Calculated properties

r²SCAN run on rhombohedral FrFeF6 (R-3) finished: ΔH_f = -2.39 eV per atom
DD-r2SCANH run on tetragonal CsKMnF2Cl4 (I-4m2) finished: calculated bandgap energy = 3.35 eV
GGA-PBEsol run on orthorhombic ZrTi3C4 (Pmmm) finished: mean atomic volume = 10.7 Å³/atom
optB88-vdW run on monoclinic W3MoS4O4 (Pm), uniaxial strain ε = -3% along [100] finished: strain energy per atom = 13.60 meV per atom, axial stress under uniaxial loading (tensile positive) = -9.826 GPa
OFR2 run on Zr4AgCu (P4/mmm) finished: calculated bandgap energy = 0.00 eV
WC run on VTi3 (Fm-3m) (remark: doubtful) finished: calculated bandgap energy = 0.00 eV
SOGGA run on hexagonal TiNbGe (P-62m) finished: mean atomic volume = 16.0 Å³/atom
PBEsol+SOC run on tetragonal Au2AgCoIn2 (P-4m2) (remark: not the ground state) finished: total magnetic moment per atom = 0.28 μ_B/atom
SevenNet-l3i5 (machine-learned potential) run on tetragonal Cu3Hg2In3Te8 (P-4) (remark: without LO-TO splitting) finished: highest-frequency Γ mode without LO–TO splitting = 164 cm⁻¹
MACE-MPA-0 (machine-learned potential) run on 3C-SiC, -0.5% biaxial strain parallel to (111) finished: strain energy per atom = 0.944 meV per atom, average in-plane stress (tensile positive) = -2.883 GPa
rVV10 run on gamma-GaSe finished: mean atomic volume = 25.6 Å³/atom; vs experiment: GaSe (P63/mmc): volume 24.24 Å³/atom (diffraction)
HSE06 run on tetragonal Ba2Ca2SbTe2Cl (I4/mmm) finished: calculated bandgap energy = 1.37 eV
r2SCAN+SOC run on monoclinic Ge2Si3C3 (Pm) finished: mean atomic volume = 13.0 Å³/atom
r²SCAN run on monoclinic K2ScSbTe3S (Pm), uniaxial strain ε = +2.4% along [001] finished: lowest q = 0 optical phonon frequency ν_opt (minus sign if imaginary) = 50.33 cm⁻¹, ε_∞ (isotropic average) = 8.237, polarization-averaged long-wavelength refractive index = 2.870
SOGGA11 run on orthorhombic SrScZn4 (Pmmm) finished: mean atomic volume = 22.7 Å³/atom
r²SCAN run on Ba2CdH6 (Fm-3m), on the lattice of Ba2MgH6 finished: lowest q = 0 optical phonon frequency ν_opt (minus sign if imaginary) = 98.58 cm⁻¹, ε_∞ (isotropic average) = 5.112, polarization-averaged long-wavelength refractive index = 2.261, Δn (n_e − n_o) = 0.000